At the WC level, γ-TiAl [P4/mmm] (at 20 GPa) shows a density of states within about 0.2 eV of the Fermi level of 0.833 states/eV per atom, a mean Fermi velocity of 3.975 10⁵ m/s, a Drude plasma energy (mean over directions) of 5.442 eV, a Drude plasma energy (in the basal plane) of 5.604 eV, a Drude plasma energy (along c) of 5.100 eV and a resistivity times mean free path, ρλ (mean over directions) of 7.688 10⁻¹⁶ Ω m².
At the GGA-PBEsol level, rock-salt ZrN [Fm-3m] shows a Poisson's ratio (Hill average) of 0.254, a longitudinal speed of sound in a polycrystal of 8.075 km/s, a transverse speed of sound in a polycrystal of 4.638 km/s and an elastic Debye temperature of 673.4 K. When ZrN (Fm-3m) is measured, the Poisson's ratio is 0.26 and the Debye temperature is 515 K (B1, calorimetric, computed per mole of metal atoms, not per mole of all atoms, low-temperature specific heat).